Calculated properties

Calculations on In₆GaP₇ (space group Imm2) with HSE06 yield a calculated largest spacing between adjacent energy levels near the Fermi level of 1.478 eV and a calculated energy of the lowest unoccupied state relative to the highest occupied state of 1.478 eV. Calculations on Mg₂CoWO₆ (space group R3) with OFR2 yield a calculated largest spacing between adjacent energy levels near the Fermi level of 1.230 eV and a calculated energy of the lowest unoccupied state relative to the highest occupied state of 1.230 eV. Calculations on an atomically thin sheet of YHBrI with HISS yield a calculated largest spacing between adjacent energy levels near the Fermi level of 4.796 eV and a calculated energy of the lowest unoccupied state relative to the highest occupied state of 4.796 eV. Calculations on the Ta_Y defect in 3R delafossite YCuO₂ (on 1 of 7 sublattice sites) with HSE06 (remark: doubtful: the moment doesn't fit the electron count, so bands are partly filled on this k-mesh) yield a calculated largest spacing between adjacent energy levels near the Fermi level of 2.277 eV, a calculated energy of the lowest unoccupied state relative to the highest occupied state of 0.000 eV, a net μ_spin per cell of 1.25 Bohr magnetons and a maximum local spin moment of 0.803 Bohr magnetons. Experimentally, undoped YCuO2 (phase not stated) has an optical gap of 3.5 eV. Calculations on the Pt_Ta defect in orthorhombic lanthanum tantalate (on 1 of 4 sublattice sites) with HSE06 yield a calculated largest spacing between adjacent energy levels near the Fermi level of 1.991 eV, a calculated energy of the lowest unoccupied state relative to the highest occupied state of 1.573 eV, a net μ_spin per cell of 1 Bohr magnetons and a maximum local spin moment of 0.508 Bohr magnetons. With r²SCAN+D3(BJ), we obtain for the neutral Bi_Ag defect (site 2 of 2) in LiAg₂BiCl₆ (space group R3) (30-site supercell) a calculated largest spacing between adjacent energy levels near the Fermi level of 2.418 eV and a calculated energy of the lowest unoccupied state relative to the highest occupied state of 2.418 eV. With rVV10, we obtain for the Br_Se defect (next to 3 Hf) in Hf₂ZrS₄Se₂ (space group P3m1) (on 1 of 8 sublattice sites) (remark: doubtful) a calculated largest spacing between adjacent energy levels near the Fermi level of 0.351 eV. Calculations on GeCu₂O₄ (space group Fddd) with LAK (remark: not the ground state) yield a calculated largest spacing between adjacent energy levels near the Fermi level of 1.058 eV and a calculated energy of the lowest unoccupied state relative to the highest occupied state of 1.058 eV. Calculations on the La_Th defect in K₂SrThSe₄ (space group P2/m) (on 1 of 4 sublattice sites) with TASK yield a calculated largest spacing between adjacent energy levels near the Fermi level of 3.563 eV and a calculated energy of the lowest unoccupied state relative to the highest occupied state of 0.000 eV. With HSE06, we obtain for the neutral Ga_Al defect in MgZnGa₂Al₂O₈ (space group Imm2) (28-site supercell) a calculated largest spacing between adjacent energy levels near the Fermi level of 5.312 eV and a calculated energy of the lowest unoccupied state relative to the highest occupied state of 5.312 eV. With HSE06, we obtain for the Se_Si defect in stishovite (silicon dioxide) (space group P4₂/mnm) (dopant: Se, 6.25%) a calculated largest spacing between adjacent energy levels near the Fermi level of 5.087 eV and a calculated energy of the lowest unoccupied state relative to the highest occupied state of 5.087 eV. As measured, undoped SiO2 (P42/mnm) has an optical gap of 8.75 eV (single crystal, 290 K, optical absorption threshold). Calculations on In₃Al₂Sb₅ (space group I4̄m2) with DD-r²SCANH yield a calculated largest spacing between adjacent energy levels near the Fermi level of 1.000 eV and a calculated energy of the lowest unoccupied state relative to the highest occupied state of 1.000 eV. With ωB97X, we obtain for CuSbS (space group Pnma) (remark: doubtful) a calculated largest spacing between adjacent energy levels near the Fermi level of 4.980 eV and a calculated energy of the lowest unoccupied state relative to the highest occupied state of 4.980 eV. Calculations on the P_Se defect (site 4 of 4) in Ga₃Se₂S (space group P3m1) (on 1 of 12 sublattice sites) with DD-RSH-CAM yield a calculated largest spacing between adjacent energy levels near the Fermi level of 1.036 eV and a maximum local spin moment of 0.221 Bohr magnetons. Calculations on the In_Si defect in SiS₂ (silicon disulfide) (space group P2₁/c) (dopant: In, 25%) with HSE06+D3(BJ) yield a calculated largest spacing between adjacent energy levels near the Fermi level of 2.144 eV, a calculated energy of the lowest unoccupied state relative to the highest occupied state of 1.042 eV, a net μ_spin per cell of 1 Bohr magnetons and a maximum local spin moment of 0.367 Bohr magnetons. Calculations on the neutral Ag_Cu defect in AgCu₂VSe₄ (space group P4̄2m) (32-site supercell) with HSE06 yield a calculated largest spacing between adjacent energy levels near the Fermi level of 1.557 eV and a calculated energy of the lowest unoccupied state relative to the highest occupied state of 1.557 eV. With r2SCAN, we obtain for BaMg₂MnSe₄ (space group Cmcm) a calculated largest spacing between adjacent energy levels near the Fermi level of 1.839 eV and a calculated energy of the lowest unoccupied state relative to the highest occupied state of 1.839 eV. With vdW-DF-cx, we obtain for the S_Cl defect (next to 1 Mg and 2 Mn) in a sheet of Mg₂MnCl₆ (on 1 of 18 sublattice sites) a calculated largest spacing between adjacent energy levels near the Fermi level of 0.956 eV. With AM05, we obtain for Pb substituting for Na in CsNa2H3 (space group Immm) (1 in 18) a calculated largest spacing between adjacent energy levels near the Fermi level of 1.208 eV and a calculated energy of the lowest unoccupied state relative to the highest occupied state of 0.582 eV. With r²SCAN0, we obtain for the Zn_Si defect in Mg₂SiO₄ (magnesium orthosilicate) (space group P3̄m1) (on 1 of 6 sublattice sites) a calculated largest spacing between adjacent energy levels near the Fermi level of 4.166 eV, a calculated energy of the lowest unoccupied state relative to the highest occupied state of 3.463 eV, a net μ_spin per cell of 2 Bohr magnetons and a maximum local spin moment of 0.531 Bohr magnetons. Experiment gives undoped Mg2SiO4 (forsterite, Pnma) an optical gap of 7.5 eV (single crystal, onset of absorption, possibly excitonic, band gap may be higher, optical transmission). With PBEsol, we obtain for BeCu₂SnTe₄ (space group I4̄) (remark: doubtful) a calculated largest spacing between adjacent energy levels near the Fermi level of 0.330 eV. Calculations on InAl₇N₈ (space group Pm) with DD-r²SCANH yield a calculated largest spacing between adjacent energy levels near the Fermi level of 4.831 eV and a calculated energy of the lowest unoccupied state relative to the highest occupied state of 4.831 eV. With GW (G₀W₀@HSE06), we obtain for HfTi₃O₈ (space group Immm) a calculated largest spacing between adjacent energy levels near the Fermi level of 3.877 eV and a calculated energy of the lowest unoccupied state relative to the highest occupied state of 3.877 eV. Calculations on a neutral F interstitial in Ba4P2S (space group I41/amd) (28-atom cell) with DD-r²SCANH (remark: doubtful: the k-mesh, or the interpolation on it, may be too coarse) yield a calculated largest spacing between adjacent energy levels near the Fermi level of 1.491 eV.